Simulation summary

HSE06 gives tetragonal Y2CuAl (P4/mmm) (remark: doubtful: it includes the strain energy of another functional's geometry) a formation energy from the elements of -0.38 eV/atom. r2SCAN+rVV10 gives tetragonal Ru2CuAl4 (I4/mmm) a mean atomic volume of 14.0 A^3/atom. GAM gives 3R delafossite YCuO2 a formation energy from the elements of -2.10 eV/atom. HSE06 predicts that GeZrO3 (R3m) has an elastic modulus C33 of 115.5 GPa, an elastic modulus C44 of 36.91 GPa, an isotropic Poisson ratio (VRH) of 0.337, a longitudinal sound speed in the polycrystalline material of 6.037 km s⁻¹, a shear sound speed (polycrystalline) of 2.997 km s⁻¹ and a Debye temperature ΘD from the average sound velocity of 412.4 K. As measured, Bi2Se3 (R-3m) at ambient pressure has a volume of 28.38 Å³/atom (diffraction). LDA predicts that rhombohedral Bi2Se3 (R-3m) (at a pressure of 2 GPa) has a mean atomic volume of 25.9 A^3/atom. HSEsol predicts that tetragonal La2Er2In2O (I4/mmm) (remark: doubtful: the average over energy may be far from the value at the Fermi level itself, and can even change the other way) has a DOS near EF (about ±0.2 eV) of 0.399 states/eV per atom. HSE06 gives rhombohedral SrBiFeZrO6 (R3) (remark: not the ground state) a calculated band gap of 3.59 eV. SCAN+rVV10 gives RhSeSO8 (Cm) a largest local magnetic moment (spin contribution) of 0.538 μB. optB86b-vdW gives rhombohedral Ba2Pd6GaAs (R-3m) (remark: doubtful: it includes the strain energy of another functional's geometry) a formation energy from the elements of -0.64 eV/atom. PBEsol gives TiWO5 (Cm) a mean atomic volume of 13.1 A^3/atom. r2SCAN predicts that rhombohedral Cs2Rb2KCuSb2 (R-3m) has a calculated minimum direct energy gap of 1.329 eV. PBEsol predicts that Mg6Cd2Zn4Te3S9 (Pm) has an energy at which optical absorption first reaches 10 per micrometre of 3.016 eV, a reflectance at 589 nm of 21.12 %, an optical constant n at 589 nm of 2.695, an extinction coefficient κ (λ = 589 nm) of 0.117, an optical constant n at 193 nm of 2.192 and an extinction coefficient κ (λ = 193 nm) of 2.033. PBEsol gives monoclinic AlBPSb (Pm) ((001)-plane biaxial strain: -3%) a calculated band gap of 0.00 eV. In experiments on PdTe (P63/mmc), the volume is 21.17 Å³/atom (diffraction). PBEsol predicts that cubic PdTe (F-43m) has a mean atomic volume of 26.3 A^3/atom. Experimentally, Co0.25Pd0.75 (alloy, Fm-3m) has a magnetic anisotropy constant of 0.07 MJ/m³ (perpendicular film anisotropy Ku = MsHk/2, 50 nm sputtered film on MgO seed, nominal composition, approximate). PBEsol gives tetragonal CoPd3 (P4/nmm) a DOS near EF (about ±0.2 eV) of 1.432 states/eV per atom, a spin polarization near the Fermi level of -28.41 %, a magneto-crystalline anisotropy energy per atom (positive values indicate an easy axis) of -0.005 meV/atom, a MCA energy density (+ easy axis, − easy plane) of -0.062 MJ/m³ and an orbital magnetic moment of the most magnetic element of 0.084 μB. SevenNet-0 (machine-learned potential) gives hexagonal Mo4NiGaC2 (P-6m2) (remark: without LO-TO splitting) a maximum zone-center phonon frequency (no LO-TO splitting) of 570 cm⁻¹. In experiments on unstrained Ta3N5 (Cmcm), the volume is 12.73 Å³/atom (diffraction). PBEsol gives orthorhombic Ta3N5 (uniaxial strain ∥ [100]: -1.5%) a mean atomic volume of 12.7 A^3/atom. PBE0@PBE predicts that GaAlAs2 (Cm) has a calculated minimum direct energy gap of 2.347 eV. PBEsol gives orthorhombic Ti4PtNiAl6 (Imm2) a DOS near EF (about ±0.4 eV) of 0.708 states/eV per atom. vdW-DF-cx predicts that In2NP (R3m) has a calculated band gap of 0.00 eV. HSE06 predicts that trigonal Co5NiCu4 (P3m1) (remark: doubtful) has a mean atomic volume of 11.7 A^3/atom. GW (G0W0@HSE06) predicts that Ba3ZnSe4 (R-3c) (+1.6% uniaxial strain along [0001]) has an energy at which optical absorption first reaches 10 per micrometre of 3.892 eV, a reflectance at 589 nm of 15.26 %, an optical constant n at 589 nm of 2.282, an extinction coefficient κ (λ = 589 nm) of 0.000, an optical constant n at 193 nm of 2.788 and an extinction coefficient κ (λ = 193 nm) of 1.547. AM05 gives monoclinic LiCd2GaSe3S (Cm) (67% unlike-species pairs, Cm ordering) a calculated band gap of 1.60 eV. r2SCAN predicts that rhombohedral CoPtCu5 (R3m) (using the CoPtNi5 cell parameters) has a net spin moment of 0.25 Bohr magnetons per atom.